DFT results

Within r²SCAN, Cu2Si [P-62m] is found to have a formation energy of 0.0 eV/atom.

Within r²SCAN, the (101) surface of orthorhombic lanthanum titanium nitride La2TiN3 [No. 63] is found to have a work function of 2.3 eV.

Within r2SCAN+U, monoclinic MnO5Se2 [No. 15] is found to have a calculated band gap of 2.8 eV.

alpha-oxovanadium(IV) sulfate was studied in r2SCAN+U+rVV10, where its volume equals 11 Å³/atom. Measurements on it find a volume of 11.48 Å³/atom (diffraction).

Within r2SCAN+rVV10, vacancy-ordered double perovskite cesium hexabromotellurate(IV) is found to have a density of 4.52 g/cm³, an energy above competing phases of -115 meV/atom and a cohesive energy of 2.69 eV/atom.

monoclinic Th-Fe-Al compound ThFeAl [No. 12] was studied in r²SCAN (remark: the magnetic order is undecided), where its largest atomic moment equals 1.38 μB, its magnetisation equals 0.00 T, its size of the spin polarisation at Fermi level equals 0.00 % and its lead of parallel spins over the best other order equals -2 meV per magnetic atom.

Within PBEsol+DMFT at 600 K with U = 7 eV and a fixed double counting, paramagnetic, orthorhombic manganese boride Mn5B6 [No. 65] (u: 7.0, double counting: fixed, bands: pbesol, kelvin: 600) is found to have a paramagnet's gap by DMFT of 0.0 eV, a paramagnet's largest lasting local moment along one axis by DMFT of 1.59 μB and a largest instantaneous local moment along one axis by DMFT of 2.40 μB.

hexagonal GaMnNi [No. 194] was studied in r²SCAN, where its density equals 7.83 g/cm³, its energy above competing phases equals -29 meV/atom, its cohesive energy equals 3.94 eV/atom and its states at Fermi level equals 0.39 per eV per atom.

orthorhombic BFe2GaO5 [No. 55] was studied in r2SCAN+U, where its volume equals 10 Å³/atom.

Nb3Fe3Be2B [P-62m] was studied in r²SCAN, where its volume equals 12 Å³/atom.

Within r²SCAN, orthorhombic La-Co-Sn compound La3Co2Sn7 [No. 65] is found to have a net magnetic moment of 0.1 μB/atom.

AgCdInSe3 [Cm] was studied in r2SCAN+rVV10, where its volume equals 28 Å³/atom.

Within r²SCAN, tetragonal ordered MgSe0.8S0.2 [No. 82] is found to have a bulk modulus of 51 GPa.

SrCaSn [Pnma] was studied in r2SCAN+rVV10, where its density equals 3.95 g/cm³, its energy above competing phases equals -36 meV/atom and its cohesive energy equals 3.35 eV/atom.

wurtzite BP [P63mc] was studied in DD-RSH-CAM, where its calculated band gap equals 1.8 eV. In the lab, BP (adamantine, F-43m) shows a band gap of 2.0 eV (300 K).

The (001) surface of tetragonal Sc-Mg-Co compound Sc2Mg2Co [No. 139] was studied in r²SCAN, where its surface energy equals 0.8 J/m2.